When Cr1 Li4 Mo1 O8 (Amm2) is calculated with vdW-DF, the theoretical maximum bandgap in the neighbourhood of the Fermi energy is 2.812 eV and the theoretical energy separation between the highest filled and lowest empty states is 2.812 eV. When S3 Se5 Sn4 (Cm) is calculated with r2SCAN+D3(BJ), the hole conductivity effective mass (directional harmonic mean) is 0.911 m_e. Experimentally, Lu2 Zn17 (R-3m) has a volume of 15.85 Å³/atom (diffraction). We ran DFT-r2SCAN on Lu2 Zn17 (R-3m) and found that its atomic volume is 15.2 Å^3/atom. We ran DFT-PBE on V$_\text{S}^{0}$ (site 1 of 3) in a sheet of Bi2 S3 Sb2 Se1 Te2 (20-atom host supercell) (remark: doubtful) and found that its ionisation energy is 5.10 eV. When Ge2 Sn1 Te3 (Cm) is calculated with DFT (LDA) (remark: doubtful: it includes the strain energy of another functional's geometry), the formation energy is -0.13 eV/atom. When Br2 Cs1 I2 K1 Rb2 (I-4m2) is calculated with PBEsol+D3(BJ), the excess enthalpy over a mechanical mixture of I4/mmm CsRb$_{3}$I$_{2}$Br$_{2}$ and I4/mmm CsK$_{3}$I$_{2}$Br$_{2}$ is 3.221 meV per atom. We ran DFT (LDA) on V$_\text{Br}^{0}$ in rock-salt sodium bromide (Fm-3m) (Na-rich environment, 32 atoms per supercell) (remark: doubtful: it includes the strain energy of another functional's geometry) and found that its defect formation enthalpy ΔH$_{f}$ is 0.98 eV. We ran DFT-r2SCAN on Au1 Cu1 Sn8(100) surface (C222) (slab thickness = 9.7 Å) and found that its work function Φ is 4.44 eV. We ran PBEsol+U on a neutral O interstitial in LiCr3O8 (Pnnm) (48-atom cell) (remark: not the ground state) and found that its total spin magnetic moment of the cell is 12 Bohr magnetons and its max. atomic spin moment m$_{s}$ is 2.726 Bohr magnetons. We ran DFT-r2SCAN on the (110) surface of sinoite (disilicon dinitride oxide) (slab thickness = 14.2 Å) and found that its γ$_{surf}$ is 2.05 J/m^2. When As2 Ga5 P2 Sb1 (R3m) is calculated with DFT-PBE, the formation energy is -0.29 eV/atom. We ran MACE-MPA-0 (machine-learned potential) on Ge1 O8 Sn1 Zr2 (I-42m) and found that its formation energy is -2.61 eV/atom. We ran DFT-PBE on V$_\text{Nb}^{0}$ in Hf1 N3 Nb1 Zr1 (I4mm) (30-atom host supercell) (remark: doubtful) and found that its D(E) averaged from about 0.4 eV below to about 0.4 eV above E$_{F}$ is 0.256 states/eV per atom. When P$_\text{Ga}^{0}$ in Al3 Ga1 P4 (P-43m) (32-atom host supercell) is calculated with DFT-PBE, the average nearest-neighbor outward relaxation at the defect site is 0.031 Å and the maximum atomic displacement in the host lattice is 0.031 Å. When V$_\text{Fe}^{0}$ in a sheet of iron phosphorus trisulfide (30-atom host supercell) is calculated with DFT-PBEsol, the work function Φ is 5.17 eV. We ran DFT-PBE on the (001) surface of Cr3S4 (C2/m) (10.4 Å film) (remark: not the ground state) and found that its work function Φ is 4.83 eV.